Simulation summary

With PBE+U, we obtain for NaCoZr2F11 (space group C2/m) a cell volume per atom of 14.7 Å^3/atom. Experimentally, it has a volume of 13.98 Å³/atom (293 K, diffraction).

With PBE, we obtain for a nanosheet of CrGeTe3 (-2.4% biaxial strain in its plane) a work function of 4.48 eV.

Calculations on Ru5Si3 (space group Pbam) (+1.2% uniaxial strain along [001]) with PBE yield a density of electronic states g(E) within roughly 0.4 eV on either side of the Fermi level of 0.702 states/eV per atom.

Calculations on MgZn7O8 (space group R3m) (-1.5% biaxial strain in the (10-10) plane) with PBE yield a directionally averaged hole effective mass (harmonic mean) of 0.512 m₀, a ΔE vs. the undeformed cell of 3.372 meV atom⁻¹ and a mean in-plane stress (negative in compression) of -2.748 GPa.

Calculations on Li2TaNbO6 (space group R-3) (+0.75% uniaxial strain along [0001]) with HSE06@PBE yield a computed Eg^dir of 4.851 eV.

With r2SCAN, we obtain for SnWO5 (space group I4mm) an effective mass of electrons of 1.34 m₀.

Calculations on Sr2HfSnO6 (space group I4/m) with PBEsol yield a density of 7.072 g/cm³, an average distance from each atom to its closest neighbor of 2.164 Å, an a-axis length of 5.698 Å, a c of 8.221 Å and an average distance from the Sn site to its 6 nearest neighbors of 2.059 Å.

Calculations on Li2NbOsO6 (space group R3) (-2.4% biaxial strain in the (0001) plane) with SevenNet-0 (machine-learned potential) yield a ΔE vs. the undeformed cell of 6.499 meV atom⁻¹ and a mean in-plane stress (negative in compression) of -4.133 GPa.